Calculated properties

Ni2 Rh1 Ru2 Ti5 (R-3m); SevenNet-l3i5 (machine-learned potential); bulk modulus: 188 GPa
Al3 As1 Ga1 P3 (P3m1); HSE06; bulk modulus: 85 GPa
Sc1 Se3 Y1 (P21/m), keeping the ScBiSe3 lattice; SevenNet-l3i5 (machine-learned potential); bulk modulus: 29 GPa
tin dioxide (I-42d); BEEF-vdW; bulk modulus: 15 GPa [experiment: SnO2 (P42/mnm): bulk modulus = 212.3 GPa (single crystal, 298 K, ultrasonic pulse superposition)]
Ta4FeIr3 (I4/mmm); PBEsol; bulk modulus: 284 GPa
fcc titanium; LDA; bulk modulus: 123 GPa [experiment: Ti (P63/mmc): bulk modulus = 106.4 GPa (300 K, isothermal)]
Ir1 Mn8 (I4/mmm), keeping the IrNi8 lattice; SevenNet-l3i5 (machine-learned potential); bulk modulus: 337 GPa
Al2 Cr1 Mn1 Rh4 (P4/mmm); SevenNet-l3i5 (machine-learned potential); bulk modulus: 195 GPa
Cr1 Li1 O4 Rb1 (P63); PET-OMat-S (machine-learned potential); bulk modulus: 27 GPa
Ga4 Mn1 Mo3 (P4/mmm); PBEsol (remark: not the ground state); bulk modulus: 156 GPa
Cr1 Mo2 N4 Ru1 (P-3m1); HSE12s (remark: doubtful: the cell is unstable against strain in DFT); bulk modulus: 350 GPa
Mg1 Pb1 S1 Se1 (R3m), ordered R3m structure with 25% unlike-atom pairs; SevenNet-0 (machine-learned potential); bulk modulus: 58 GPa
Rh7 Zn1 (Fm-3m); GFN1-xTB (tight binding); bulk modulus: 169 GPa
Al1 Mg2 Y3 (P-3m1); SevenNet-l3i5 (machine-learned potential); bulk modulus: 49 GPa
Pb2 Si13 Sn1 (P-42m); r²SCAN; bulk modulus: 79 GPa
Bi2 In4 P1 Sb1 (I-4); PET-OMAD-S (machine-learned potential); bulk modulus: 41 GPa